Computed values

[vdW-DF-cx] palladium (Pd) in No. 225: cell volume per atom = 15 Å^3/atom; vs measured: volume 14.71 Å³/atom (diffraction)
[WC] zinc(II) oxide (ZnO) in No. 216: cell volume per atom = 12 Å^3/atom; vs measured: ZnO (P63mc): volume 11.90 Å³/atom (293 K, diffraction)
[PBE+D3(BJ)] BiAsSb₆Se₁₂ in No. 6, +1% (001) biaxial strain: cell volume per atom = 26 Å^3/atom
[DFT (LDA)] HfWN₂ in No. 187: cell volume per atom = 11 Å^3/atom
[optB88-vdW] WO2 in P63/mmc: cell volume per atom = 11 Å^3/atom; vs measured: WO2 (P21/c): volume 11.09 Å³/atom (diffraction)
[DFT (r2SCAN)] Sc₄AlN₅ in No. 139: cell volume per atom = 11 Å^3/atom
[rSCAN] antifluorite Rb2Te in Fm-3m: cell volume per atom = 52 Å^3/atom
[rVV10] NbMoTe4 in P-6m2, -3% uniaxial strain along [11-20]: cell volume per atom = 27 Å^3/atom
[DFT (PBE)] Lu2Ge2O5 in P-3m1, at 1.5 GPa (remark: doubtful): cell volume per atom = 14 Å^3/atom
[SevenNet-0 (machine-learned potential)] CdZnO2 in R-3m: cell volume per atom = 12 Å^3/atom
[PET-OMat-S (machine-learned potential)] YScGaN₃ in No. 156: cell volume per atom = 12 Å^3/atom
[DFT (PBEsol)] rock-salt SnTe in Fm-3m, -1% biaxial strain in the (110) plane: cell volume per atom = 30 Å^3/atom; vs measured: unstrained SnTe (Fm-3m): volume 31.45 Å³/atom (diffraction)
[SevenNet-l3i5 (machine-learned potential)] SiGe in P63/mmc: cell volume per atom = 18 Å^3/atom
[DFT (LDA)] SnSiGe2 in P-4m2: cell volume per atom = 24 Å^3/atom
[optB88-vdW] ThRh₂ in No. 194, at 6 GPa: cell volume per atom = 19 Å^3/atom; vs measured: ThRh2 (P63/mmc) at ambient pressure: volume 18.09 Å³/atom (diffraction)
[DFT (PBE)] Au2In in P63/mmc: cell volume per atom = 20 Å^3/atom
[SevenNet-l3i5 (machine-learned potential)] Ce₂HfO₆ in No. 164: cell volume per atom = 13 Å^3/atom
[PBE+D3(BJ)] tetradymite-type Sb₂SeTe₂, +1.2% uniaxial strain parallel to [0001]: cell volume per atom = 30 Å^3/atom; vs measured: unstrained Sb2SeTe2 (R-3m): volume 30.32 Å³/atom (302 K, diffraction)
[PET-OMat-S (machine-learned potential)] MnFePt₃Ni₃ in No. 25: cell volume per atom = 13 Å^3/atom
[MACE-MPA-0 (machine-learned potential)] Co₄GeSi₃ in No. 146, +0.5% uniaxial strain parallel to [0001]: cell volume per atom = 11 Å^3/atom
[DFT (PBEsol)] Na₄TeO₅ in No. 2: cell volume per atom = 12 Å^3/atom; vs measured: volume 11.88 Å³/atom (diffraction)
[DFT (PBE)] L10 PtPd in No. 123: cell volume per atom = 15 Å^3/atom
[DFT (PBEsol)] CdInAlO4 in R3m, +2% uniaxial strain along [11-20]: cell volume per atom = 12 Å^3/atom
[GFN1-xTB (tight binding)] Ge₃Si₅C₄ in No. 6, at 15 GPa (remark: doubtful: it relaxed to a cell whose proportions differ from the given one's by over 8%): cell volume per atom = 13 Å^3/atom
[GFN1-xTB (tight binding)] WSSe in No. 160: cell volume per atom = 18 Å^3/atom
[DFT (PBEsol)] ErTlSe₂ in No. 166: cell volume per atom = 27 Å^3/atom
[BLYP] rutile vanadium(IV) oxide: cell volume per atom = 10 Å^3/atom; vs measured: volume 9.77 Å³/atom (diffraction)
[DFT (LDA)] zinc-blende gallium(III) arsenide: cell volume per atom = 22 Å^3/atom; vs measured: volume 22.59 Å³/atom (diffraction)
[DFT (LDA)] NbW2CN2 in P-6m2, -1.2% uniaxial strain along [0001]: cell volume per atom = 10 Å^3/atom
[DFT (PBE)] lonsdaleite (carbon): cell volume per atom = 6 Å^3/atom; vs measured: volume 5.56 Å³/atom (diffraction)
[PET-OMAD-S (machine-learned potential)] luzonite-type In₃GaAs₄ in No. 215, -3% uniaxial strain parallel to [110]: cell volume per atom = 26 Å^3/atom
[DFT (r2SCAN)] cubic perovskite BaGeO3 in Pm-3m: cell volume per atom = 12 Å^3/atom